We ran r2SCAN+rVV10 on La3AsTe2 (Immm) and found that its volume is 32 Å³/atom.
When Cd4Te3S (Pmn21) is calculated with r2SCAN+rVV10, the volume is 32 Å³/atom.
We ran r²SCAN on Sc2CuSi (Amm2) and found that its volume is 18 Å³/atom.
We ran r²SCAN on Sc8PTe3Se3 (R-3m) and found that its volume is 24 Å³/atom.
We ran r2SCAN+rVV10 on Sr2ScAlTe5 (Cmc21) and found that its volume is 32 Å³/atom.
We ran r²SCAN on Na3Cd3ReO8 (R-3m) and found that its volume is 14 Å³/atom.
When RbNaZn2Sb2 (P-3m1) is calculated with r2SCAN+rVV10, the volume is 29 Å³/atom.
When (H3O)Cl (R3m) is calculated with r2SCAN+rVV10, the volume is 11 Å³/atom.
We ran r2SCAN+rVV10 on ordered ZrI0.5Cl2.5 (Amm2) and found that its volume is 29 Å³/atom.
When Rb6Au2Br3Cl (C2/m) is calculated with r2SCAN+rVV10, the volume is 39 Å³/atom.
We ran r²SCAN on CaPdPtIn (F-43m) and found that its volume is 19 Å³/atom.
We ran r²SCAN on InGaAl2S6 (C2/c) and found that its volume is 23 Å³/atom.
We ran r²SCAN on LiSn3Sb(PO4)6 (R3) and found that its volume is 13 Å³/atom.
When Sc6Co2Ag (Immm) is calculated with r²SCAN, the volume is 20 Å³/atom.
We ran r²SCAN on HfPd3Au2 (Cmmm) and found that its volume is 16 Å³/atom.
When C3H7N3O3S (P21/c) is measured, the volume is 10.44 Å³/atom (298 K, diffraction). When C3H7N3O3S (P21/c) is calculated with r2SCAN+rVV10, the volume is 9 Å³/atom.